Computed values

At the MACE-MPA-0 (machine-learned potential) level, Pb2SeTe (space group P4mm) (+0.5% uniaxial strain along [001]) (remark: without LO-TO splitting) shows a top zone-centre optical mode of 101 cm^-1.
According to MACE-MPA-0 (machine-learned potential), rhombohedral NaAgClBr (space group R3m) (ε$_{biax}$ = +3% in the (0001) plane, all other strains zero) (remark: without LO-TO splitting) has a top zone-centre optical mode of 139 cm^-1.
According to r2SCAN, rhombohedral ordered Mg$_{0.5}$Hg$_{0.5}$Te (space group R3m) (remark: without LO-TO splitting) has a top zone-centre optical mode of 243 cm^-1.
At the SevenNet-0 (machine-learned potential) level, cubic NiW$_{2}$ (space group Fm$\bar{3}$m) (remark: without LO-TO splitting) shows a top zone-centre optical mode of 250 cm^-1.
According to MACE-MPA-0+D3(BJ) (machine-learned potential), Ba2SrTi3O9 (space group Cm) (remark: without LO-TO splitting) has a top zone-centre optical mode of 791 cm^-1.
At the MACE-MPA-0 (machine-learned potential) level, cubic perovskite CaNbO3 (space group Pm-3m) (remark: without LO-TO splitting) shows a top zone-centre optical mode of 586 cm^-1.
According to PBEsol, trigonal SbGaN$_{2}$ (space group P3m1) (remark: without LO-TO splitting) has a top zone-centre optical mode of 651 cm^-1.
According to PBE, trigonal HfNbCN (space group P3m1) (remark: without LO-TO splitting) has a top zone-centre optical mode of 704 cm^-1.
According to CHGNet 0.3.0 (machine-learned potential), hexagonal MoP (space group P$\bar{6}$m2) (ε$_{biax}$ = -0.75% in the (0001) plane) (remark: without LO-TO splitting) has a top zone-centre optical mode of 271 cm^-1. As measured, unstrained MoP (P-6m2) has a highest zone-centre phonon of 409 cm⁻¹ (single crystal, Raman at room temperature).
According to PBE, orthorhombic ordered Hf$_{0.5}$Zr$_{0.5}$O$_{2}$ (space group Cmmm) (ε = +3% along [001], all other strain components zero) (remark: without LO-TO splitting) has a top zone-centre optical mode of 735 cm^-1.
According to PBE, monoclinic Hf$_{2}$V$_{2}$WMo (space group C2/m) (remark: without LO-TO splitting) has a top zone-centre optical mode of 325 cm^-1.
At the SevenNet-0 (machine-learned potential) level, rhombohedral CsNaPb$_{2}$F$_{6}$ (space group R3) (remark: without LO-TO splitting) shows a top zone-centre optical mode of 350 cm^-1.